Benchmark for Na3Ba2B6O12F (P63/m)

Volume
- calculated, r²SCAN: 12.33 Å³/atom
- experiment: 12.32 Å³/atom (296 K, diffraction)